Calculated properties

| formula | space group | system | method | result | experimental value |
|---|---|---|---|---|---|
| Sc2InAlN4 (scandium indium aluminum nitride) | R3m | - | evGW0@r²SCAN | calculated smallest valence-to-conduction band gap at the same k-point 2.946 eV | - |
| Pb4SnS4Se | R-3m | -1% biaxial strain in the (0001) plane | HISS | calculated smallest valence-to-conduction band gap at the same k-point 0.627 eV; E(ε) − E(0) 1.560 meV/atom; avg. in-plane stress (+ = tension) -0.938 GPa | - |
| BeLi2Cl4 (beryllium lithium chloride) | I-42m | - | DFT-HSE06 | calculated smallest valence-to-conduction band gap at the same k-point 7.666 eV; G_H 8.28 GPa; VRH Young's modulus 21.60 GPa; elastic constant C11 25.23 GPa; elastic constant C12 11.02 GPa; elastic constant C13 17.06 GPa | - |
| BaSr2CaTe4 (barium strontium calcium telluride) | P2/m | (100) biaxial strain, ε = +1% | HISS | calculated smallest valence-to-conduction band gap at the same k-point 2.631 eV | - |
| NaRhS2 | R-3m | - | HISS | calculated smallest valence-to-conduction band gap at the same k-point 2.976 eV; direction-averaged hole mass m_h (harmonic mean) 1.768 m0; G_H 42.77 GPa; VRH Young's modulus 108.4 GPa; elastic constant C11 184.4 GPa; elastic constant C12 54.68 GPa | - |
| Ga2Sc2AlN5 | R3m | at 3 GPa | evGW0@r²SCAN | calculated smallest valence-to-conduction band gap at the same k-point 2.755 eV | - |
| RbNaZn2P2 (rubidium sodium zinc phosphide) | P-3m1 | - | DFT-HSE06 | calculated smallest valence-to-conduction band gap at the same k-point 1.609 eV | - |
| NaLaIn2Br6 (sodium lanthanum indium bromide) | R3 | - | DFT-HSE06 | calculated smallest valence-to-conduction band gap at the same k-point 4.303 eV | - |
| Cs2FBr | R-3m | - | MS2 | calculated smallest valence-to-conduction band gap at the same k-point 4.995 eV | - |
| ScGaAl2N4 (scandium gallium aluminum nitride) | Cmmm | [100] axis strained uniaxially by +0.75% | DFT-HSE06 | calculated smallest valence-to-conduction band gap at the same k-point 3.567 eV; E(ε) − E(0) 0.661 meV/atom; axial stress under uniaxial loading (tensile positive) 2.997 GPa | - |
| La3YO6 | P3m1 | - | LAK | calculated smallest valence-to-conduction band gap at the same k-point 4.523 eV | - |
| Ba2SrZnS4 | Cmmm | - | evGW0@r²SCAN | calculated smallest valence-to-conduction band gap at the same k-point 2.723 eV | - |
| InAl2BN4 | P-42m | under 10 GPa | SCAN | calculated smallest valence-to-conduction band gap at the same k-point 2.722 eV | - |
| CdInAlSe3Te | P1 | - | GW (G0W0 from r²SCAN) | calculated smallest valence-to-conduction band gap at the same k-point 2.430 eV | - |
| MgCd2SeSTe | Cm | - | DFT-r2SCAN | calculated smallest valence-to-conduction band gap at the same k-point 1.546 eV | - |
| SbO2 | C2/c | in the unit cell of BiO2 | DD-RSH-CAM | calculated smallest valence-to-conduction band gap at the same k-point 3.584 eV | unstrained SbO2 (Pna21): band gap 3.26 eV (powder, UV-vis absorption at room temperature) |
| LiScSTe | P3m1 | - | DFT-HSE06 | calculated smallest valence-to-conduction band gap at the same k-point 2.268 eV | - |
| CsRbOsO2F4 | Cm | +3% biaxial (001) strain at constant perpendicular cell length | optB88-vdW | calculated smallest valence-to-conduction band gap at the same k-point 1.316 eV | - |
| Rb2TeBr4I2 | C2/m | - | evGW0@r²SCAN | calculated smallest valence-to-conduction band gap at the same k-point 3.522 eV | - |
| Mg2GeO4 | Imma | at 12 GPa | HLE16 | calculated smallest valence-to-conduction band gap at the same k-point 4.174 eV | Mg2GeO4 (spinel, Fd-3m): optical gap 5.1 eV (film, spectroscopic ellipsometry) |
| Ca6STeSe4 | C2/m | - | SOGGA11 | calculated smallest valence-to-conduction band gap at the same k-point 2.610 eV | - |
| stannite Cu2CdSiTe4 | - | [100] axis strained uniaxially by -2% | HLE17 | calculated smallest valence-to-conduction band gap at the same k-point 0.872 eV | - |
| TlPF6 | R-3m | - | QSGW | calculated smallest valence-to-conduction band gap at the same k-point 10.68 eV | - |
| Na2LaScSeS3 | Pm | +2% biaxial strain in the (010) plane | vdW-DF3-opt2 | calculated smallest valence-to-conduction band gap at the same k-point 1.806 eV | - |